Computed values

zinc-blende GaN [F-43m], at 8 GPa; r²SCAN; a-axis lattice constant: 4.450 Å; D<sub>calc</sub>: 6.310 g/cm³; ⟨d<sub>NN</sub>⟩: 1.927 Å; shortest Ga nearest-neighbour distance: 1.927 Å; first-shell Ga bond distance (max.): 1.927 Å; ΔV/V: -3.688 %; vs measured: GaN (zinc blende, F-43m) at ambient pressure: density = 6.02 g/cm³ (300 K, X-ray density); GaN (β, F-43m) at ambient pressure: a = 4.52 Å
SnSi3 [Cm]; r²SCAN; a-axis lattice constant: 13.38 Å; length of lattice vector b: 4.037 Å; length of lattice vector c: 7.029 Å; D<sub>calc</sub>: 3.603 g/cm³; ⟨d<sub>NN</sub>⟩: 2.415 Å; lattice angle β of the conventional cell: 99.80 °
Co2WSi2 [Fmmm]; r²SCAN; a-axis lattice constant: 4.966 Å; length of lattice vector b: 4.967 Å; length of lattice vector c: 9.822 Å; D<sub>calc</sub>: 9.810 g/cm³; ⟨d<sub>NN</sub>⟩: 2.298 Å; mean separation ⟨d⟩ between tungsten and its 16 closest neighbors: 2.878 Å
orthorhombic SnGeO<sub>4</sub> [Cmmm, no. 65], (001) plane strained biaxially by +3%; r²SCAN; a-axis lattice constant: 6.630 Å; length of lattice vector b: 6.747 Å; length of lattice vector c: 2.995 Å; D<sub>calc</sub>: 6.329 g/cm³; ⟨d<sub>NN</sub>⟩: 1.953 Å; shortest Ge nearest-neighbour distance: 1.935 Å
orthorhombic CaPbHf<sub>2</sub>O<sub>6</sub> [Imm2, no. 44], (100) plane strained biaxially by +2%; r²SCAN; a-axis lattice constant: 5.700 Å; length of lattice vector b: 8.217 Å; length of lattice vector c: 5.864 Å; D<sub>calc</sub>: 8.468 g/cm³; ⟨d<sub>NN</sub>⟩: 2.177 Å; shortest Pb nearest-neighbour distance: 2.583 Å
BiRhI6 [C2], -2.25% uniaxial strain along [100]; r²SCAN+D3(BJ); a-axis lattice constant: 7.144 Å; length of lattice vector b: 12.75 Å; length of lattice vector c: 7.132 Å; D<sub>calc</sub>: 5.804 g/cm³; ⟨d<sub>NN</sub>⟩: 2.742 Å; shortest I nearest-neighbour distance: 2.690 Å
tetragonal BeInAlSe<sub>4</sub> [I-4, no. 82]; GGA-PBEsol; a-axis lattice constant: 5.577 Å; length of lattice vector c: 10.62 Å; D<sub>calc</sub>: 4.690 g/cm³; ⟨d<sub>NN</sub>⟩: 2.317 Å; mean separation ⟨d⟩ between selenium and its 3 closest neighbors: 2.414 Å
orthorhombic OsPt<sub>5</sub> [Cmmm, no. 65]; r²SCAN; a-axis lattice constant: 3.897 Å; length of lattice vector b: 11.88 Å; length of lattice vector c: 3.905 Å; D<sub>calc</sub>: 21.42 g/cm³; ⟨d<sub>NN</sub>⟩: 2.743 Å
BaAgP [I41md]; GGA-PBEsol; a-axis lattice constant: 4.431 Å; length of lattice vector c: 15.25 Å; D<sub>calc</sub>: 6.126 g/cm³; ⟨d<sub>NN</sub>⟩: 2.816 Å
orthorhombic AlBNP [Pmm2, no. 25]; r²SCAN; a-axis lattice constant: 2.767 Å; length of lattice vector b: 3.361 Å; length of lattice vector c: 4.797 Å; D<sub>calc</sub>: 3.081 g/cm³; ⟨d<sub>NN</sub>⟩: 1.792 Å; shortest Al nearest-neighbour distance: 1.910 Å
Na2Rh [Fm-3m], at 4 GPa; r²SCAN; a-axis lattice constant: 6.358 Å; D<sub>calc</sub>: 3.848 g/cm³; ⟨d<sub>NN</sub>⟩: 2.753 Å; shortest Na nearest-neighbour distance: 2.753 Å; first-shell Na bond distance (max.): 2.753 Å; ΔV/V: -21.99 %
orthorhombic LaCo<sub>3</sub>Pd<sub>2</sub> [Cmmm, no. 65]; r²SCAN; a-axis lattice constant: 5.517 Å; length of lattice vector b: 8.751 Å; length of lattice vector c: 4.053 Å; D<sub>calc</sub>: 8.969 g/cm³; ⟨d<sub>NN</sub>⟩: 2.536 Å; shortest Co nearest-neighbour distance: 2.347 Å
Nb5VMo2 [C2], -1.5% uniaxial strain along [100]; r²SCAN; a-axis lattice constant: 5.459 Å; length of lattice vector b: 9.229 Å; length of lattice vector c: 5.648 Å; D<sub>calc</sub>: 8.750 g/cm³; ⟨d<sub>NN</sub>⟩: 2.716 Å; shortest Mo nearest-neighbour distance: 2.693 Å
cubic CuGaC<sub>4</sub>N<sub>4</sub> [P-43m, no. 215]; r²SCAN; a-axis lattice constant: 5.811 Å; D<sub>calc</sub>: 2.009 g/cm³; ⟨d<sub>NN</sub>⟩: 1.311 Å; shortest Cu nearest-neighbour distance: 1.926 Å; first-shell Cu bond distance (max.): 1.926 Å; vs measured: a = 5.729 Å (X-ray powder diffraction)
cubic perovskite CsHgF3 [Pm-3m], -1.2% biaxial strain in the (111) plane; r²SCAN; a-axis lattice constant: 4.585 Å; D<sub>calc</sub>: 6.732 g/cm³; ⟨d<sub>NN</sub>⟩: 2.476 Å; shortest Cs nearest-neighbour distance: 3.212 Å; first-shell Cs bond distance (max.): 3.272 Å; strain component in the direction normal to (111): 1.569 %; vs measured: unstrained CsHgF3 (Pm-3m): a = 4.57 Å
Ba2SiSe5 [Cm]; GGA-PBEsol; a-axis lattice constant: 8.511 Å; length of lattice vector b: 10.35 Å; length of lattice vector c: 6.834 Å; D<sub>calc</sub>: 4.897 g/cm³; ⟨d<sub>NN</sub>⟩: 2.533 Å; lattice angle β of the conventional cell: 128.2 °